At the DFT-r2SCAN level, AlVMoO7 (Pnma) (remark: the magnetic order is undecided) shows a magnetization M of 0.0 Bohr magnetons per atom.
According to r2SCAN+rVV10, RbCdBr3 (Pnma) has a magnetization M of 0.0 Bohr magnetons per atom.
According to r2SCAN+D4, SiH2Br2 (Aea2) has a magnetization M of 0.0 Bohr magnetons per atom.
According to r2SCAN+rVV10, bismuth orthoborate (P21) has a magnetization M of 0.0 Bohr magnetons per atom.
According to DFT-HSE06, TlLuF4 (Pbcm) has a magnetization M of 0.0 Bohr magnetons per atom.
At the DFT-r2SCAN level, Y2NiGe2 (C2/m) (remark: the magnetic order is undecided) shows a magnetization M of 0.1 Bohr magnetons per atom.
According to DFT-r2SCAN, AgCdVO4 (I-4) has a magnetization M of 0.0 Bohr magnetons per atom.
According to DFT-r2SCAN, Au4In3Sn3 (P-6m2) has a magnetization M of 0.0 Bohr magnetons per atom.
According to DFT-r2SCAN, caesium arsenide (Pmmn) has a magnetization M of 0.0 Bohr magnetons per atom.
According to DFT-r2SCAN, anti-CdCl2-type cesium monoxide (R-3m) has a magnetization M of 0.0 Bohr magnetons per atom.
According to DFT-PBE, PrFe2B6 (Immm) (remark: 4f moments left out) has a magnetization M of 0.0 Bohr magnetons per atom.
At the r2SCAN+D4 level, C3S2Cl4 (P21/m) shows a magnetization M of 0.0 Bohr magnetons per atom.
At the r2SCAN+U+rVV10 level, CoReO4 (Cmmm) shows a magnetization M of 0.0 Bohr magnetons per atom.
At the DFT-PBE level, U3P3S (R3c) shows a magnetization M of 1.0 Bohr magnetons per atom.
According to HSEsol, Li4TiS4 (P-43m) has a magnetization M of 0.0 Bohr magnetons per atom.
According to r2SCAN+U+rVV10, serrabrancaite (MnPO4·H2O) has a magnetization M of 0.0 Bohr magnetons per atom.
According to r2SCAN+rVV10, Rb2MgGeTe4 (I-42m) has a magnetization M of 0.0 Bohr magnetons per atom.
According to DFT-PBE, Cs2Sn2O3 (R-3m) has a magnetization M of 0.0 Bohr magnetons per atom.
At the DFT-PBE level, K2PtTe2 (Immm) shows a magnetization M of 0.0 Bohr magnetons per atom.
At the DFT-r2SCAN level, Sc2GaC (P63/mmc) shows a magnetization M of 0.0 Bohr magnetons per atom.
At the DFT-r2SCAN level, WMn2Co4Ge (P4/mmm) shows a magnetization M of 1.5 Bohr magnetons per atom.
According to r2SCAN+U, LiVO2 (Cmcm) has a magnetization M of 0.0 Bohr magnetons per atom.
At the DFT-r2SCAN level, SmAgB4O8 (P21212) (remark: 4f moments left out) shows a magnetization M of 0.0 Bohr magnetons per atom.
According to DFT-PBE, YZnF5 (I-4m2) has a magnetization M of 0.0 Bohr magnetons per atom.
According to vdW-DF-cx, TeSe2 (P-3m1) has a magnetization M of 0.0 Bohr magnetons per atom.
According to DFT-PBE, CaBe2Ge2 (P4/nmm) has a magnetization M of 0.0 Bohr magnetons per atom.
At the r2SCANh level, Li4Be3Ge2O9 (P63cm) shows a magnetization M of 0.0 Bohr magnetons per atom.
According to DFT-r2SCAN, ThMn4Al8 (I4/mmm) has a magnetization M of 0.0 Bohr magnetons per atom.
According to r2SCAN+rVV10, UPS (P4/nmm) (remark: the magnetic order is undecided) has a magnetization M of 0.8 Bohr magnetons per atom. As measured, UPS (P4/nmm) has a saturation moment per atom of 0.3467 μB (5 K, spontaneous moment from easy-axis magnetisation).
According to DFT-r2SCAN, Sr2MnReO6 (I4/mmm) has a magnetization M of 0.3 Bohr magnetons per atom. Experimentally, Sr2MnReO6 (double perovskite, P21/c) has a saturation moment per atom of 0.28 μB (4.2 K, at 5 T).
According to r2SCAN+U, Sr2NiRhO6 (Fm-3m) has a magnetization M of 0.0 Bohr magnetons per atom.
At the DFT-r2SCAN level, Mg3MnN (Pm-3m) shows a magnetization M of 0.8 Bohr magnetons per atom.